Calculated properties

CaAuBi (F-43m)
functional: HSE06 with spin-orbit coupling
theoretical energy band gap: 0.0 eV

AgSbTe (No. 12)
functional: r²SCAN
modulus of rigidity: 13 GPa
elastic modulus: 34 GPa

Fe4Ge (I4/m)
functional: r²SCAN
theoretical energy band gap: 0.0 eV

rutile IrO2(110) surface
functional: r²SCAN
surface energy per unit area: 1.8 J/m2

AcH3 (Fm-3m)
functional: optB86b-vdW
net magnetic moment μ: 0.0 Bohr magnetons per atom

Sc4In2O9 (No. 165), Mg interstitial defect
functional: r²SCAN
remark: with one In atom pushed out of its site, with the framework broken
single-atom magnesium binding energy in the host: -1.78 eV

delafossite AgInO2
functional: r²SCAN+rVV10
atomic volume: 15 Å^3/atom
experimental value: volume 14.63 Å³/atom (diffraction)

InP3O9 (No. 2)
functional: HSE
enthalpy of formation: -2.2 eV atom⁻¹

Na8Tl7Ni8GaF48 (No. 149)
functional: HSE
density ρ: 5.01 g/cm^3
formation energy ΔEcp relative to the most competing phases: 15 meV/atom

Pt3Cd(001) surface (No. 65)
functional: r²SCAN
work function: 4.7 eV

Ni3In (P63/mmc)
functional: r²SCAN
bulk modulus B: 167 GPa

LiCu11Nb4Te16 (No. 121)
functional: HSEsol
atomic volume: 26 Å^3/atom